Relaxed structures from a DFT study of C on Ti's site in SrTiO3 (Pm-3m)

They can include metastable forms and reference structures, such as a clean host or a free molecule. Learned potentials proposed many of the starting structures, and made any amorphous part.

A periodic cell (CO36Sr12Ti11, charge +2), relaxed in r2SCAN with forces of up to 0.26 eV/Å left:
60
Lattice="3.9067 7.8133 3.9067 3.9067 3.9067 -7.8133 -3.9067 7.8133 -3.9067" pbc="T T T"
O 1.647 11.779 -9.818
O 2.017 7.841 -9.654
Ti 1.919 9.669 -9.746
C 1.355 13.027 -9.463
O 1.71 13.413 -8.274
Sr 3.857 11.747 -7.852
Sr 0.069 7.817 -7.8
O 2.002 9.85 -7.823
Sr -0.107 11.61 -7.67
O 4.227 5.778 -6.146
O 1.894 15.595 -6.138
Ti -1.996 9.723 -6.031
O 3.873 13.721 -6.025
Ti 1.858 5.833 -5.877
O 2.073 7.787 -5.911
O -0.011 9.738 -5.906
Ti 1.948 9.796 -5.854
O 0.038 5.891 -5.764
O 5.838 8.024 -5.751
O 3.878 9.889 -5.824
O 1.929 11.776 -5.825
O 0.011 13.667 -5.811
O 3.878 17.461 -5.772
O 2.025 3.907 -5.749
Ti 1.928 13.712 -5.723
O -1.912 7.878 -5.581
Sr 3.942 7.772 -4.012
O 2.104 5.854 -3.921
Sr 0.067 7.801 -3.92
O 1.889 9.743 -3.927
O 5.93 9.979 -3.917
Sr 3.893 11.719 -3.942
Sr -0.016 11.771 -3.877
O 5.769 13.604 -3.901
O 2.063 13.896 -3.921
O -0.987 9.758 -2.901
O -0.023 5.949 -2.068
Ti 5.885 9.766 -2.082
O 2.001 11.796 -2.085
O 0.034 13.777 -2.072
Ti 1.946 5.9 -1.971
Ti 2.038 9.79 -2.005
O 3.93 9.801 -2.046
O 1.956 3.841 -1.867
O 2.004 7.828 -1.94
O 0.045 9.794 -1.891
Ti 1.883 13.688 -1.877
O 0.036 1.96 -1.796
Sr 3.824 7.815 -0.053
Sr -0.1 11.664 -0.109
Sr 0.029 3.914 0.021
O 1.865 5.883 -0.045
O 5.759 9.618 -0.008
O 2.021 9.909 -0.049
Sr 3.875 11.737 -0.007
O 1.843 13.572 0.008
O 1.955 7.92 1.824
Ti 1.901 5.855 1.894
Ti 1.918 9.747 1.916
Sr 3.834 7.8 3.822
